DFT results

Q: What does PBEsol give for the cesium rubidium magnesium hydride CsRbMgH$_{4}$ (No. 63)?
A: The formation energy per atom is -0.3 eV/atom.

Q: What does PBEsol give for filled skutterudite Fe$_{4}$CaSb$_{12}$?
A: The formation energy per atom is -0.2 eV/atom.

Q: What does HSE06 give for Pb2CdZnSe4 (Pmmm)?
A: The N(E) within ~0.2 eV of E$_{F}$ is 0.117 states/eV per atom.

Q: What does SevenNet-0+D3(BJ) (machine-learned potential) give for PSF$_{3}$ (No. 31) (at a pressure of 6 GPa)?
A: The V/N is 13 Å3/atom.

Task: estimate the SevenNet-l3i5 (machine-learned potential) result for Ni$_{3}$Pd$_{3}$GeSi$_{5}$ (No. 99) (remark: doubtful: it relaxed to a cell whose proportions differ from the given one's by over 8%; without LO-TO splitting).
Answer: highest optical phonon frequency at Γ 440 cm⁻¹

Task: estimate the PBEsol result for L12 Pd$_{3}$Ti.
Answer: N(E) within ~0.2 eV of E$_{F}$ 0.563 states/eV per atom and ⟨v$_{F}$⟩ 2.064 10⁵ m/s

Task: estimate the rMS-RPBEl result for RhCo$_{2}$Cu$_{2}$Al intermetallic (No. 44) (remark: doubtful: it includes the strain energy of another functional's geometry).
Answer: formation energy per atom 0.0 eV/atom

Q: What does LDA give for BaSrLi2P2 (P-3m1)?
A: The elastic Debye temperature θ$_{D}$ is 368.6 K.

Task: estimate the r2SCAN+D3(BJ) result for Li2HgSiS2Se2 (Fmm2).
Answer: formation energy per atom -0.9 eV/atom

Task: estimate the PBEsol result for ordered Sn$_{0.5}$Ge$_{0.5}$O$_{2}$ (No. 65) (+2.4% (100) biaxial strain).
Answer: effective mass of electrons 0.16 m0

Q: What does PET-OMAD-S (machine-learned potential) give for ordered Cd$_{3}$BeSe$_{2.5}$Te$_{1.5}$ (No. 156)?
A: The elastic constant C$_{44}$ is 14.98 GPa, the Poisson's ratio from the Hill-averaged bulk and shear moduli is 0.358, the polycrystalline longitudinal elastic wave velocity v$_{l}$ is 3.545 km s⁻¹, the aggregate shear-wave velocity V$_{S}$ is 1.667 km s⁻¹ and the elastic Debye temperature θ$_{D}$ is 185.3 K.

Task: estimate the r²SCAN result for LaLuSbBi (No. 160).
Answer: V/N 32 Å3/atom

Task: estimate the SCAN+rVV10 result for the indium tin iodide In$_{2}$SnI$_{6}$ (No. 146).
Answer: formation energy per atom -0.7 eV/atom

Task: estimate the r²SCAN result for Hf5MoRu4 (P4/mmm).
Answer: bulk modulus K 199 GPa

Q: What does HSE06 give for Pt$_{3}$Au$_{2}$Ga$_{2}$ intermetallic (No. 166)?
A: The elastic Debye temperature θ$_{D}$ is 180.6 K.

Q: What does PBEsol give for MgSc$_{2}$Co intermetallic (No. 123)?
A: The net spin moment is 0.1 μB per atom.

Task: estimate the r²SCAN result for the calcium cadmium niobium oxide CaCdNb$_{4}$O$_{12}$ (No. 12) (uniaxially strained by -1% along [010]).
Answer: V/N 13 Å3/atom

Q: What does HSE06 give for AuCd2SnBi (P3m1)?
A: The computed VBM–CBM gap is 0.0 eV.

Q: What does PBEsol give for RhLiZnGa intermetallic (No. 6) (uniaxially strained by +2.25% along [001])?
A: The N(E) within ~0.2 eV of E$_{F}$ is 0.283 states/eV per atom, the strain energy per atom is 2.651 meV per atom and the applied uniaxial stress (σ > 0 for tension) is 2.899 GPa.

Task: estimate the HSE06 result for B$_{2}$SbAs (No. 8) (ordered, space group Cm, 44% unlike pairs).
Answer: a-axis lattice constant 13.15 Å, b-axis lattice constant 3.522 Å, lattice constant c 8.446 Å, mass per unit volume 5.785 g cm⁻³, average nearest-neighbour interatomic distance 2.117 Å and interaxial angle β in the conventional cell 106.0 deg

Task: estimate the HSE06+D3(BJ) result for Zr2TiTaS8 (P-3m1) (on the lattice of Zr2TiVS8).
Answer: N(E) within ~0.4 eV of E$_{F}$ 0.224 states/eV per atom

Q: What does rSCAN give for Nb4Fe2NiPtSn4 (I-4)?
A: The computed lowest direct band-gap energy E$_{dir}$ is 1.006 eV.

Task: estimate the TASK result for WFeB2 (Pnma).
Answer: N(E) within ~0.4 eV of E$_{F}$ 0.413 states/eV per atom

Q: What does HSE06 give for B$_{6}$As$_{5}$Sb (No. 8) (-2% (001) biaxial strain)?
A: The computed lowest direct band-gap energy E$_{dir}$ is 1.874 eV, the strain energy per atom is 12.02 meV per atom and the average in-plane stress (tensile positive) is -6.903 GPa.

Q: What does GLLB-SC give for the barium copper tin sulfide BaCu$_{2}$SnS$_{4}$ (No. 23) (at a pressure of 4 GPa)?
A: The computed VBM–CBM gap is 2.0 eV.
As measured, BaCu2SnS4 (P31) at ambient pressure has a band gap of 2.05 eV.

Q: What does LAK give for YNbNi$_{2}$Sn$_{2}$ intermetallic (No. 160) (remark: doubtful: it includes the strain energy of another functional's geometry)?
A: The formation energy per atom is -0.4 eV/atom.

Q: What does SevenNet-l3i5 (machine-learned potential) give for rock-salt InN (Fm-3m) (-1.6% biaxial strain in the (001) plane) (remark: without LO-TO splitting)?
A: The highest optical phonon frequency at Γ is 325 cm⁻¹.
Measurements on InN (F-43m) find a highest zone-centre phonon of 457 cm⁻¹ (film, Raman scattering).

Q: What does PBEsol give for ordered Ga$_{0.75}$Al$_{0.25}$P (No. 8)?
A: The computed lowest direct band-gap energy E$_{dir}$ is 1.396 eV.

Q: What does r²SCAN give for BaPb2Ag3O6 (C2/m)?
A: The formation energy per atom is -1.0 eV/atom.

Q: What does PET-OMat-S (machine-learned potential) give for the uranium copper germanide UCu$_{2}$Ge$_{2}$ (No. 129)?
A: The bulk modulus K is 105 GPa.

Task: estimate the PBEsol result for ordered GaP$_{0.2}$Sb$_{0.8}$ (No. 82) (at a pressure of 3 GPa).
Answer: V/N 25 Å3/atom

Task: estimate the r²SCAN result for Ge$_{6}$SSe$_{3}$Te$_{2}$ (No. 156) (+2% (0001) biaxial strain).
Answer: effective mass of electrons 0.28 m0